ZrAl₂BaO₆ in P4/mmm / MACE-MPA-0 (machine-learned potential) / bulk modulus 175 GPa
K4Au4SnPb in C2 / HSE06 / density of states within about 0.2 eV of the Fermi level 0.204 states/eV per atom
C₂N₂S in Pbca, biaxial ε_∥ = +1%, (100) plane / rVV10 / volume 17.1 Å³ per atom [experiment: unstrained C2N2S (Pbca): volume = 18.88 Å³/atom (diffraction)]
CdK₂GeO₄ in I4̄ / MACE-MPA-0 (machine-learned potential) / volume 17.8 Å³ per atom
SnGe2STe2 in P-3m1 / PET-MAD-S 1.6 (machine-learned potential) / elastic constant C44 43.46 GPa / Poisson's ratio (Hill average) 0.255 / longitudinal speed of sound in a polycrystal 3.850 km/s / transverse speed of sound in a polycrystal 2.209 km/s / elastic Debye temperature 246.5 K
AlIr₂Ca₂ in Immm / vdW-DF-C09 / computed band gap 0.00 eV
PdOF₃ in C2/m / rVV10 (remark: without LO-TO splitting) / top optical phonon 1526 cm⁻¹
ordered Al₀.₅Ga₀.₅Te in Cm / r2SCAN0 / computed band gap 2.22 eV
W₅Ti₄Ta in P4/mmm / PBEsol / density of states within about 0.2 eV of the Fermi level 1.422 states/eV per atom / shear modulus (Hill average) 50.39 GPa / Young's modulus (Hill average) 140.2 GPa / elastic constant C11 278.8 GPa / elastic constant C12 174.5 GPa / elastic constant C13 183.9 GPa
KLiAgF6 in P-31c / PET-MAD-S 1.6 (machine-learned potential) (remark: without LO-TO splitting) / top optical phonon 553 cm⁻¹
InSb in Cmcm, +0.5% biaxial strain in the (010) plane / PBEsol / volume 27.2 Å³ per atom [experiment: unstrained InSb (F-43m): volume = 34.12 Å³/atom (diffraction)]
ordered Mg₀.₈Zn₀.₂S in R3m, [112̄0] axis strained uniaxially by +1.5% / r2SCAN / computed band gap 3.24 eV
InCuI₄ in C2/m / PBEsol+D3(BJ) / energy of formation -0.69 eV per atom
ZnSnSe in P3m1 / r2SCAN / energy of formation -0.18 eV per atom
Ir3Rh3Al2 in Pmmm / LDA / volume 13.5 Å³ per atom
AlNiF₆ in R3̄ / PBEsol / net moment 0.12 μB per atom
Fe₂Y in Fd3̄m / PBEsol / lowest optical phonon at the zone centre (negative if imaginary) 151.5 cm⁻¹
ordered Rb₀.₅K₀.₅Cu₂Cl₂I in Pm / r2SCAN (remark: doubtful) / hole mass (harmonic mean over directions) 2.973 m_e
TiRb₂ClBr₅ in I4mm, using the Rb₂ZrClBr₅ cell parameters / r2SCAN / computed band gap 1.80 eV
ordered Ge₀.₂₅Sn₀.₇₅S₁.₇₅Te₀.₂₅ in P3m1, using the HfSn₃S₇Te cell parameters / optB88-vdW / density of states within about 0.4 eV of the Fermi level 0.178 states/eV per atom
Rh₃CoAs₄S₄ in R3 / PBEsol+DMFT / largest lasting moment of a d shell in the paramagnet 0.031 μB / largest instantaneous moment of a d shell 1.322 μB
Bi₂InTe₄ in Pbam / PBEsol / density 7.697 g/cm³ / mean distance to the nearest neighbour 3.007 Å / lattice constant a 7.731 Å / lattice constant b 12.41 Å / lattice constant c 4.690 Å / mean distance from the Te site to its first shell of neighbours 3.127 Å
AgPt₂Sc in P4/mmm / PET-MAD-S 1.6 (machine-learned potential) / volume 16.4 Å³ per atom
ZrS₂ in R3̄m / LDA / energy of formation -1.80 eV per atom [experiment: ZrS2 (P-3m1): formation enthalpy = -138 kcal/mol (298 K)]
ordered K₀.₅Na₀.₅Sr₀.₅Ca₀.₅I₃ in R3, [112̄0] axis strained uniaxially by +1% / PBEsol / mean transverse strain -0.386 %
Ba2BiSb3S8 in Cm / r2SCAN+D3(BJ) / volume 27.8 Å³ per atom
Cu₂AgIr₃ in P3m1, biaxial ε_∥ = +0.5%, (101̄0) plane / r2SCAN / density of states within about 0.2 eV of the Fermi level 0.796 states/eV per atom / energy relative to the unstrained cell 0.803 meV/atom / mean in-plane stress, positive in tension 1.937 GPa
IrCr₅ in P4/mmm, at 8 gigapascals / LDA (remark: doubtful) / net moment 0.00 μB per atom
CrCsSO₆ in P312 / PET-OMat-S (machine-learned potential) / volume 15.1 Å³ per atom
MgPbSrH₆ in P3m1, [0001]–[11̄00] shear strain: +2.4% / HSE06 / computed smallest direct gap 2.982 eV / median energy of the optical transitions 5.385 eV / energy relative to the unstrained cell 0.506 meV/atom / shear stress 0.545 GPa
ordered CdS₀.₅Se₀.₂₅Te₀.₂₅ in Pmm2 / r2SCAN / volume 28.6 Å³ per atom
FeCoIn in I4mm / PBEsol (remark: without LO-TO splitting) / top optical phonon 258 cm⁻¹